Calculated properties

Within a photodiode's simulation (drift-diffusion, with HSE06's gap and AMSET on r2SCAN's bands), NaTl3Th2Te6 (C2/m) (wavelength: 380, thickness: 500, diameter: 5, bias: 0, gap: HSE06, bands: semilocal) is found to have a photodiode 3 dB bandwidth of 8.56 GHz, a QE at 380 nm of 100 %, a bandwidth × quantum efficiency of 8.56 GHz and a J_sat of 1000.1 A/cm².
Within Boltzmann equation in PET-MAD, on a structure that the potential relaxed and DFT didn't, Ca2BiVO6 (Cmc2_1) (temperature: 300) is found to have a proportion of lattice thermal conductivity due to interband phonon tunnelling at 300 K (Boltzmann transport, machine-learned interatomic potential) of 23.41 %, a proportion of heat-carrying phonon scattering due to 4-phonon interactions at 300 K (Peierls-Boltzmann equation, machine-learning force field) of 8.6 %, a Λ_50 at 300 K (phonon BTE, MLIP) of 11.0 nm, a κ_lat (a axis, 300 K, MLIP-BTE) of 1.39 W m⁻¹ K⁻¹, a lattice thermal conductivity κ_b at 300 K from BTE calculations with an ML potential of 1.00 W m⁻¹ K⁻¹ and a κ_ph ∥ c (300 K, BTE, ML potential) of 2.58 W m⁻¹ K⁻¹.
Within AMSET without the carriers' screening of phonons (r2SCAN's bands fitted to HSE06's, with spin-orbit coupling), aluminum sulfide (Al2S3) (R-3c) is found to have a hole mobility at 600 K (AMSET) of 9 cm2/V·s, a (S²σ)_max for hole doping (AMSET, T = 600 K) of 11.5 μW/(cm K²), a Seebeck coefficient calculated with AMSET at 600 K and a hole concentration of 10¹⁹ cm⁻³ of 471 μV/K, a peak p-type ZT at 600 K with an assumed lattice thermal conductivity of 0.49, a μ_h (AMSET, 600 K, second-best axis) of 9 cm2/V·s and a Fröhlich scattering rate for holes in the pristine material at 600 K of 182.6 per ps.
Th5Rh2 (C2/c) was studied in r2SCAN, where its net magnetization equals 0.0 Bohr magnetons per atom.
Within r2SCAN with the gap of HSE06, with independent particles, mercury(II) molybdate (HgMoO4) (C2/c) is found to have a k (film, λ = 532 nm) of 0.00 and an index of refraction of the film at 532 nm of 2.36.
Al2Ge2O7 (C2/c) was studied in r2SCAN+rVV10, where its V/N equals 11 Å3/atom. As measured, it has a volume of 11.39 Å³/atom (diffraction).
Within r2SCAN, GdZrB4 (P6/mmm) is found to have a site magnetic moment (max.) of 7.07 μ_B, a μ_0M of 0.00 T, a magnitude of the spin polarization at the Fermi level of 0.00 % and a ferromagnetic stabilization energy relative to the lowest competing magnetic order of -14 meV per magnetic atom.
Within Boltzmann equation in r2SCAN, with Se's mass set to 127.6, chalcopyrite CuGaSe2 (I-42d) (temperature: 300, mass of: Se, mass: 127.6) is found to have a Tr(κ_ph)/3 at T = 300 K from the phonon Boltzmann equation at the r2SCAN level, with one atomic species assigned a different mass of 9.16 W m⁻¹ K⁻¹, a largest eigenvalue of κ_lat (r2SCAN, phonon BTE, T = 300 K, one element's mass altered) of 9.48 W m⁻¹ K⁻¹, a lattice thermal conductivity along the least conductive direction at 300 K (BTE, r2SCAN, one element's atomic mass modified) of 9.01 W m⁻¹ K⁻¹, a lattice thermal conductivity anisotropy κ_max/κ_min at 300 K with one element's mass changed (BTE, r2SCAN) of 1.05, a r2SCAN BTE isotope-pure κ_ph at T = 300 K, averaged over directions, with one element assigned a different mass of 9.35 W m⁻¹ K⁻¹ and an average frequency-normalised phonon broadening at 300 K from Boltzmann transport in r2SCAN with a modified mass for one element of 1.30 %.
PmAl3 (P6_3/mmc) was studied in r2SCAN, where its shear modulus of elasticity equals 47 GPa and its elastic modulus equals 115 GPa.
Within r2SCAN, the (201) face of Fe5Co (P4/mmm) is found to have a surface energy of 2.7 J/m^2.
CaTe (F-43m) was studied in r2SCAN+rVV10, where its bulk elastic modulus equals 28 GPa. When CaTe (Fm-3m) is measured, the bulk modulus is 42 GPa (powder).
Within PBE0, Al2HfO5 (Cmcm) is found to have a formation enthalpy of -3.3 eV per atom.
KAu3Cd2 (Cmcm) was studied in r2SCAN, where its net magnetization equals 0.0 Bohr magnetons per atom.
Within r2SCAN, FeIr5 (C2/m) is found to have a formation enthalpy of -0.1 eV per atom.
Y3RuCu2 (P-3m1) was studied in r2SCAN, where its V/N equals 20 Å3/atom.
Within r2SCAN, SrAu2Sb2 (P2_1/m) is found to have an Allen-Dynes logarithmic average frequency ω_ln calculated with the r2SCAN functional of 5.1 meV, a r2SCAN London penetration depth λ_L in the clean limit of 65 nm, a r2SCAN superconducting coherence length in the clean limit of 566 nm, a superconducting gap variation over the Fermi surface (r2SCAN) of 59 % and a r2SCAN-calculated λ × mean-squared phonon energy of 43 meV².